compound & space group & system & method & remark & result & experiment \\
\hline
SnSi$_6$Ge$_7$ & R3 & (0001) in-plane biaxial strain of +1.6%, no out-of-plane cell relaxation & PET-OMat-S (machine-learned potential) & - & energy relative to the unstrained cell 6.022 meV/atom; mean in-plane stress, positive in tension 2.541 GPa & - \\
zincblende SiGe & - & -0.75% isotropic strain within the (001) plane & Tersoff (force field) & - & energy relative to the unstrained cell 1.158 meV/atom; mean in-plane stress, positive in tension -1.171 GPa & - \\
delta-AuSn & P63/mmc & -1.5% biaxial strain in the (11-20) plane & PET-MAD-S 1.6 (machine-learned potential) & - & volume 22.7 Å³/atom & unstrained AuSn (P63/mmc): volume 22.35 Å³/atom (diffraction) \\
GaAlN$_2$ & P3m1 & +1% uniaxial strain parallel to [1-100] & AM05 & - & theoretical band gap 2.60 eV & - \\
LiPdGa$_2$ & P4/mmm & P4/mmm configuration, 67% heteroatomic pairs & SevenNet-l3i5 (machine-learned potential) & - & volume 14.7 Å³/atom & LiPdGa2 (Fm-3m): volume 13.87 Å³/atom (diffraction) \\
NbSbBr & P3m1 & - & PBE+D3(BJ) & - & lattice constant a 3.243 Å; lattice constant c 7.590 Å; density 7.075 g/cm³; mean distance to the nearest neighbour 2.742 Å; shortest distance from Sb to its first shell of neighbours 2.965 Å; longest distance from Sb to its first shell of neighbours 3.243 Å & - \\
Sn$_4$S$_5$Se$_3$ & Cm & - & PBE+D3(BJ) & doubtful & mean electron effective mass 0.33 m_e & - \\
ScTl2P2As & P-6m2 & - & PBE+D3(BJ) & - & density 5.822 g/cm³; mean distance to the nearest neighbour 2.617 Å; lattice constant a 4.512 Å; lattice constant c 9.556 Å; mean distance from the Tl site to its 4 nearest neighbours 2.727 Å & - \\
Ca$_4$SbAs & I4mm & - & MACE-MPA-0 (machine-learned potential) & - & volume 29.9 Å³/atom & - \\
K$_2$Li$_2$TeSe$_3$ & P3m1 & under 0.5 GPa & PET-OMat-S (machine-learned potential) & - & volume 29.0 Å³/atom & - \\
AgCuAu$_2$Sn$_2$ & Immm & +1.5% uniaxial strain parallel to [001] & GGA-PBE & - & longest distance from Sn to its first shell of neighbours 3.136 Å & - \\
In2GaAlSe6 & P-6m2 & - & PBE+D4 & - & theoretical band gap 0.00 eV & - \\